Formula; Space group; System; Method; Volume [Å³/atom]; measured
Y2Sc2AlInN6; P2/m; -; r2SCAN; 12.3; -
ordered In2S2.5Se0.5; C2; biaxially strained by +0.8% in the (010) plane; SevenNet-0+D3(BJ) (machine-learned potential); 22.9; -
ZrZnLi2H8; P-1; at p = 5 GPa; PBEsol; 8.0; -
NiAs-type MoN; P63/mmc; -; PBE; 10.1; MoN (P63mc): volume = 10.01 Å³/atom (diffraction)
SnZrS2Se2; P3m1; -2% uniaxial deformation along [1-100]; PBE+D3(BJ); 23.3; -
PbZrBa2O6; P4/mmm; P4/mmm ordering, 67% unlike pairs; PET-OMAD-S (machine-learned potential); 15.2; -
LuNiFeO4; R3m; -; PBE; 11.8; -
AlScP2; P3m1; -; r2SCAN; 23.3; -
SrCaPt3O8; R3m; -0.8% uniaxial strain along [11-20]; PBE; 14.1; -
SnZrBa2O6; P4/mmm; -; LDA; 14.0; -
wurtzite cadmium telluride; -; biaxially strained by +1% in the (11-20) plane; SevenNet-l3i5+D3(BJ) (machine-learned potential); 35.1; unstrained CdTe (F-43m): volume = 34.01 Å³/atom (diffraction)
HfZrO4; R-3m; at 1.5 GPa; r2SCAN; 10.8; -